First-principles data

When unstrained Bi (R-3m) is measured, the volume is 34.99 Å³/atom (4 K, diffraction).
Task: estimate the HSE12s result for alpha-bismuth (+3% axial strain in the [1-100] direction).
Answer: cell volume per atom 36.2 Å3/atom

Q: What does PET-MAD-S 1.6 (machine-learned potential) give for GaB7N8 [P3m1]?
A: The cell volume per atom is 6.5 Å3/atom.

Q: What does PBEsol give for PbSn2ZnS4 [Cm]?
A: The formation energy is -0.53 eV/atom.

Task: estimate the SevenNet-0 (machine-learned potential) result for cubic MgHfIrGa [No. 216] (remark: without LO-TO splitting).
Answer: maximum zone-center phonon frequency (no LO-TO splitting) 230 cm^-1